Computed values

Q: What does MACE-MPA-0+D3(BJ) (machine-learned potential) give for pyrochlore calcium pyroniobate (-0.5% biaxial strain in the (110) plane)?
A: The energy relative to the unstrained cell is 0.603 meV/atom and the mean in-plane stress, positive in tension is -1.475 GPa.

Q: What does GGA-PBEsol give for α-tin (+1.5% biaxial strain in the (001) plane, other dimensions held) (remark: without LO-TO splitting)?
A: The highest zone-center phonon is 175 cm-1.
When Sn (diamond cubic (alpha-Sn), Fd-3m) is measured, the highest zone-centre phonon is 198 cm⁻¹ (film, 300 K, Raman spectroscopy).

Task: estimate the GGA-PBEsol result for TiSn2SiO8 (Cmm2).
Answer: hole mass (harmonic mean over directions) 1.561 m_e

Task: estimate the HSE06 hybrid DFT result for YAl3B2N6 (P3m1).
Answer: calculated band gap 3.40 eV

Task: estimate the GGA-PBE result for In2GeSiO7 (Cm) (remark: doubtful).
Answer: hole mass (harmonic mean over directions) 1.688 m_e

Task: estimate the MACE-MPA-0 (machine-learned potential) result for ordered ZnS0.5Se0.5 (P-4m2).
Answer: elastic constant C44 40.60 GPa, Poisson's ratio (Hill average) 0.302, longitudinal speed of sound in a polycrystal 4.682 km/s, transverse speed of sound in a polycrystal 2.493 km/s and elastic Debye temperature 296.2 K

Q: What does GGA-PBE give for NaCuSe (P4/nmm)?
A: The volume is 19.4 Å³/atom.
In the lab, it shows a volume of 19.11 Å³/atom (diffraction).

Q: What does PET-MAD-S 1.6 (machine-learned potential) give for TiNbAlC (P-6m2) (P-6m2 order with 0% unlike pairs)?
A: The shear modulus (Hill average) is 116.4 GPa, the Young's modulus (Hill average) is 279.3 GPa, the highest zone-centre vibration of the computed cell is 623.5 cm⁻¹, the energy relative to the P-3m1 order is -0.780 meV/atom, the Poisson's ratio (Hill average) is 0.200 and the longitudinal speed of sound in a polycrystal is 7.692 km/s.

Q: What does GGA-PBE give for AgPd2Sn (F-43m)?
A: The volume is 17.3 Å³/atom.

Q: What does GGA-PBEsol give for iridium oxide (IrO2) (P42/mnm) (+2% uniaxial strain along [001]) (remark: without LO-TO splitting)?
A: The highest zone-center phonon is 749 cm-1.
In the lab, unstrained IrO2 (rutile, P42/mnm) shows a highest zone-centre phonon of 752 cm⁻¹ (A1g, highest of Raman-active modes only, Raman scattering).

Q: What does DFT-LDA give for Fe2Te3 (P-31c)?
A: The density of states within about 0.4 eV of the Fermi level is 0.985 states/eV per atom, the spin polarisation near the Fermi level is -20.45 % and the largest spin moment on one atom is 1.820 μB.

Task: estimate the RPBE result for a free-standing 2D crystal of Zn2PBr (remark: doubtful).
Answer: ionization potential 4.24 eV

Q: What does PET-OMAD-S (machine-learned potential) give for PdNi3Sn2Si2 (Pm) (-1.5% biaxial strain in the (001) plane, other dimensions held)?
A: The energy relative to the unstrained cell is 6.800 meV/atom and the mean in-plane stress, positive in tension is -5.039 GPa.

Task: estimate the GGA-PBEsol result for cubic perovskite potassium tantalate (remark: doubtful).
Answer: hole mass (harmonic mean over directions) 1.450 m_e

Task: estimate the GGA-PBEsol result for Ba2TiNbO6 (P4/mmm) (at 10 GPa).
Answer: density of states within about 0.2 eV of the Fermi level 0.184 states/eV per atom

Task: estimate the PBE+U result for delafossite ScCuO2 (R-3m).
Answer: volume 13.1 Å³/atom
As measured, it has a volume of 12.75 Å³/atom (diffraction).